DFT results

SevenNet-0 (machine-learned potential) predicts that ordered Sn0.1Si0.4Ge0.5 (#8) (-3% uniaxial strain parallel to [001]) has a volume of 22.9 Å³/atom.

SevenNet-0 (machine-learned potential) gives Hg6PAs3 (R-3m) (remark: doubtful: it relaxed to a cell whose proportions differ from the given one's by over 8%) a volume of 27.8 Å³/atom.

MACE-MPA-0+D3(BJ) (machine-learned potential) gives MgSn2O5 (Cmcm) a volume of 13.2 Å³/atom.

GGA-PBE predicts that InH2F (#123) has a volume of 15.7 Å³/atom.

GGA-PBE gives CuZr (Pm-3m) a volume of 17.5 Å³/atom.

SevenNet-0 (machine-learned potential) predicts that TaYSr2O6 (#38) has a volume of 15.6 Å³/atom. Measurements on TaYSr2O6 (P21/c) find a volume of 14.04 Å³/atom (293 K, diffraction).

PET-MAD-S 1.6 (machine-learned potential) gives ordered SrHf0.5Ti0.5O3 (#123) (under 12 GPa pressure) a volume of 12.2 Å³/atom.

r²SCAN gives face-centered cubic Ag a volume of 17.3 Å³/atom. Measurements on it find a volume of 16.87 Å³/atom (diffraction).

r²SCAN gives NaCu2 (P6/mmm) a volume of 14.9 Å³/atom.

PET-MAD-S 1.6+D3(BJ) (machine-learned potential) gives TiSn2SiO8 (P3m1) (at 2 GPa) a volume of 23.7 Å³/atom.

GGA-PBE predicts that Co22MgC6 (#225) has a volume of 9.5 Å³/atom.

rev-vdW-DF2 gives Sn4Si4C5Ge3 (#156) (under 6 GPa pressure) a volume of 16.2 Å³/atom.

optB88-vdW gives ordered BaSi1.5Ge0.5 (#44) (+1.5% uniaxial strain parallel to [010]) a volume of 27.3 Å³/atom.

PET-OMat-S (machine-learned potential) predicts that NiCo3SiGe (#6) has a volume of 11.2 Å³/atom.

EAM (force field) gives AlNi6Pd (#123) ((001) biaxial strain, ε = -1.6%) a volume of 11.9 Å³/atom.

optB88-vdW predicts that CoPtOSe (#160) (+0.75% uniaxial strain parallel to [1-100]) has a volume of 14.3 Å³/atom.